DFT results

- monoclinic ReCr6Ca4O16 [#5]: PBE+U heat of formation -2.4 eV per atom
- tetragonal TaP [#109], -0.8% [100] uniaxial strain: PET-OMAD-S (machine-learned potential) lowest optical phonon frequency at Γ (imaginary shown as negative) 133.8 cm⁻¹
- monoclinic Zn3As2O8 [#15]: HSE06@PBE computed minimum direct band gap 4.174 eV
- cubic HfP [#225]: PBEsol density of states N(E) averaged over approximately E_F ± 0.2 eV 0.409 states/eV per atom, Fermi velocity averaged over the Fermi surface 8.883 10⁵ m/s
- orthorhombic BAl3As4 [#38]: GFN1-xTB (tight binding) volume 19 A^3/atom
- cubic Fe3Mn [#221]: PBE (remark: doubtful) elastic tensor component C44 227.8 GPa, polycrystalline Poisson's ratio ν (Hill average) 0.259, longitudinal sound speed in the polycrystalline material 7.538 km s⁻¹, speed of sound (shear waves, polycrystal) 4.301 km s⁻¹, Debye temperature from elastic wave velocities 650.4 K
- orthorhombic perovskite TiBaO3: GW (G0W0 from PBE) computed band gap 4.0 eV [lab value: TiBaO3 (perovskite, P4mm): band gap 3.3 eV (approximate)]
- tetragonal TiFeCu2Se4 [#121]: r2SCAN+rVV10 net magnetic moment μ 0.0 Bohr magnetons per atom
- Li2Nb2O3Te3 [R3]: PBE (remark: doubtful: it includes the strain energy of another functional's geometry) heat of formation -1.2 eV per atom
- cubic PtCo [#221], at the lattice parameters of CoFe: PBEsol (remark: doubtful) Fermi velocity averaged over the Fermi surface 2.750 10⁵ m/s
- MgNi3O4 [R-3m]: rigid-ion Morse (force field) polycrystalline shear modulus in the Voigt-Reuss-Hill approximation 111.8 GPa, VRH-averaged elastic modulus E 279.5 GPa, polycrystalline Poisson's ratio ν (Hill average) 0.250, longitudinal sound speed in the polycrystalline material 7.530 km s⁻¹, speed of sound (shear waves, polycrystal) 4.347 km s⁻¹, Debye temperature from elastic wave velocities 683.9 K
- zinc-blende AlSb, -1.6% [110] uniaxial strain: PBE lowest optical phonon frequency at Γ (imaginary shown as negative) 305.6 cm⁻¹
- hexagonal Cu3Co5 [#187], under biaxial strain of +1.2% in the (0001) plane: SevenNet-l3i5 (machine-learned potential) strain energy 3.334 meV per atom, avg. in-plane stress (+ = tension) 3.926 GPa
- hexagonal Co6ZrGe6 [#191], under biaxial strain of -1.6% in the (11-20) plane: PBE+SOC density of states N(E) averaged over approximately E_F ± 0.4 eV 0.656 states/eV per atom
- rhombohedral In2ScYN4 [#166], R-3m atomic arrangement with 33% mixed pairs: r²SCAN hole conductivity effective mass (directional harmonic mean) 0.441 m₀
- Sn3PtS8 [R-3m]: PET-OMAD-S (machine-learned potential) volume 22 A^3/atom
- trigonal ZnMn2Te3 [#164], -0.5% [0001] uniaxial strain: PBEsol a-axis lattice constant 3.912 Å, unit-cell parameter c 9.891 Å, density 7.069 g/cc, average distance from each atom to its closest neighbor 2.781 Å, distance from manganese to the closest atom in its first coordination shell 2.764 Å, longest center-to-vertex distance in the Mn coordination polyhedron 2.770 Å
- SnPtS4 [C2/m], -1.5% biaxial strain in the (001) plane: GW (G0W0 from PBE) computed minimum direct band gap 1.975 eV
- NaCl-type SnS: PBE polycrystalline shear modulus in the Voigt-Reuss-Hill approximation 32.19 GPa, VRH-averaged elastic modulus E 80.50 GPa, elastic tensor component C11 130.8 GPa, elastic tensor component C12 15.30 GPa, elastic tensor component C44 21.30 GPa, polycrystalline Poisson's ratio ν (Hill average) 0.251 [lab value: SnS (Pnma): shear modulus 23.1 GPa (at room temperature, from the speeds of sound, on a sintered polycrystal), Young's modulus 39.6 GPa (ultrasonic pulse echo), Poisson's ratio 0.251 (polycrystal, 97% dense, ultrasonic longitudinal and transverse speeds)]
- monoclinic Bi2Sb4Se2Te7 [#12], +0.8% [010] uniaxial strain: LDA computed band gap 0.0 eV
- tetragonal BaO2 [I4/mmm]: r²SCAN average electron effective mass 0.57 m₀
- orthorhombic AlNi2As [#31]: RPBE density of states N(E) averaged over approximately E_F ± 0.2 eV 0.315 states/eV per atom
- Ag5CuSn2 [Pmm2], +1.5% biaxial strain in the (001) plane: PBEsol longest center-to-vertex distance in the Ag coordination polyhedron 3.046 Å, out-of-plane strain normal to (001) -1.597 %
- Mg3SbBi [P3m1], -1.6% biaxial strain in the (0001) plane: MACE-MPA-0 (machine-learned potential) lowest optical phonon frequency at Γ (imaginary shown as negative) 56.87 cm⁻¹
- orthorhombic LaSr [#65]: PBEsol volume 41 A^3/atom
- hexagonal BiLi3 [#194]: HSE06@PBE computed band gap 0.8 eV [lab value: BiLi3 (Fm-3m): band gap 0.7 eV (thermal gap)]
- In4P2NSb [R3m], -0.5% biaxial strain in the (0001) plane: PET-OMat-S (machine-learned potential) strain energy 0.369 meV per atom, avg. in-plane stress (+ = tension) -0.469 GPa
- α-Fe2O3 [#167], FM state: r²SCAN a-axis lattice constant 5.094 Å, unit-cell parameter c 13.77 Å, density 5.144 g/cc, average distance from each atom to its closest neighbor 1.966 Å [lab value: Fe2O3 (hematite, R-3c): density 5200 kg/m³, or 5.2 g/cm³ (293 K); Fe2O3 (rhombohedral, R-3c): a = 5.033, c = 13.749 Å]
- CdZn3S2Te2 [Cmm2], +1.5% uniaxial strain along [001]: PBE0@PBE computed band gap 2.2 eV
- tetragonal Pd2CaAs2 [#139]: SevenNet-l3i5 (machine-learned potential) volume 19 A^3/atom
- orthorhombic Si2CN4 [#41], under biaxial strain of +1.2% in the (001) plane: GFN1-xTB (tight binding) computed band gap 3.8 eV
- orthorhombic ordered FeS0.25Te0.75 [#38]: PW91 (remark: doubtful: it includes the strain energy of another functional's geometry) energy per atom referenced to the Pmm2 structure 4.04 meV per atom